K2AcScSe4 [P2/m]
functional: r2SCAN meta-GGA
static permittivity: 17

AlBP2 [R3m]
functional: DFT-LDA
computed smallest direct gap: 1.553 eV

Li2ScTlS2Se2 [P1], -0.75% strain applied along the [010] axis
functional: evGW0@r2SCAN
computed smallest direct gap: 3.527 eV

KIrSe2 [R-3m]
functional: RS-DDH
computed smallest direct gap: 1.841 eV

AgIr2Cu [P4/mmm], on the lattice of RuIr2Cu
functional: r2SCAN meta-GGA
resistivity times mean free path, ρλ (in the basal plane): 4.384 10⁻¹⁶ Ω m²
resistivity times mean free path, ρλ (along c): 6.178 10⁻¹⁶ Ω m²

Ti2PtNiGe2 [R3m], -1% uniaxial strain along [0001]
functional: DFT (PBEsol)
remark: doubtful
static permittivity: 26

Sc2TeS [R3m], -2% biaxial strain in the (11-20) plane
functional: BEEF-vdW
mean Fermi velocity: 2.579 10⁵ m/s
energy relative to the unstrained cell: 9.045 meV/atom
mean in-plane stress, positive in tension: -3.371 GPa

Na8SF6 [R-3]
functional: PET-MAD-S 1.6 (machine-learned potential)
elastic constant C11: 57.97 GPa
elastic constant C12: 35.34 GPa
elastic constant C13: 18.11 GPa
elastic constant C33: 38.87 GPa
elastic constant C44: 6.96 GPa

BaPdTe2O6 [C2/c]
functional: r2SCAN meta-GGA
lowest optical phonon at the zone centre (negative if imaginary): 35.31 cm⁻¹
mean electronic relative permittivity: 3.968
long-wavelength refractive index (mean over directions): 1.992

Ca3NbO4 [P2/c], fixed Ca3VO4 cell
functional: SevenNet-l3i5 (machine-learned potential)
remark: without LO-TO splitting
top optical phonon: 500 cm⁻¹

K2SnPbF6 [Pm]
functional: rev-vdW-DF2
remark: doubtful
hole mass (harmonic mean over directions): 2.510 m_e

La6Al2CO [Fm-3m]
functional: r2SCAN meta-GGA
density: 5.641 g/cm³
mean distance to the nearest neighbour: 2.769 Å
lattice constant a: 10.25 Å
mean distance from C to its 6 nearest neighbours: 2.552 Å
mean distance from O to its 6 nearest neighbours: 2.574 Å

CoAuSn4 [P4/mmm]
functional: r2SCAN meta-GGA
density: 9.132 g/cm³
mean distance to the nearest neighbour: 2.733 Å
lattice constant a: 4.478 Å
lattice constant c: 6.625 Å
mean distance from the Au site to its 8 nearest neighbours: 2.869 Å

TiPd2Zn [P4/mmm]
functional: HISS
density of states within about 0.2 eV of the Fermi level: 0.537 states/eV per atom
mean Fermi velocity: 4.616 10⁵ m/s

zinc-blende ZnS [F-43m]
functional: WC
computed band gap: 2.0 eV
measured: band gap = 3.68 eV (cubic, 298 K)

ZrPt5 [Cmmm]
functional: DFT (PBEsol)
bulk modulus: 255 GPa

WAlO4 [Cmmm], +3.6% biaxial strain parallel to (010), zero out-of-plane strain
functional: DFT (PBEsol)
density of states within about 0.2 eV of the Fermi level: 0.244 states/eV per atom
energy relative to the unstrained cell: 48.53 meV/atom
mean in-plane stress, positive in tension: 19.86 GPa

TaNi2Al [Fm-3m], fixed HfNi2Al cell
functional: optB88-vdW
net moment: 0.0 μB per atom

MgGeO3 [P21/m]
functional: SevenNet-0+D3(BJ) (machine-learned potential)
volume: 12 Å³ per atom
measured: MgGeO3 (C2/c): volume = 10.88 Å³/atom (293 K, diffraction)

BaMgSi [P4/nmm]
functional: DFT (PBEsol)
density of states within about 0.2 eV of the Fermi level: 0.115 states/eV per atom

VAu [P4/nmm], at 8 GPa
functional: MACE-MPA-0 (machine-learned potential)
volume: 15 Å³ per atom

AuCu2PSe4 [I-42m]
functional: WC
computed band gap: 0.0 eV

Zn2LaAs2 [P-3m1]
functional: HSE06 hybrid DFT
lowest optical phonon at the zone centre (negative if imaginary): 80.90 cm⁻¹

RuSn2 [I4/mcm], -1.6% biaxial strain in the (100) plane
functional: DFT (PBEsol)
density of states within about 0.2 eV of the Fermi level: 0.677 states/eV per atom
energy relative to the unstrained cell: 8.042 meV/atom
mean in-plane stress, positive in tension: -4.298 GPa